Compound  Symmetry  Theory  Calculated minimum direct band gap [eV]  experiment
ZrO2  Pnma  hybrid DFT (HSE06)  5.980  ZrO2 (monoclinic, P21/c): smallest direct gap = 5.3 eV (electron energy loss spectroscopy)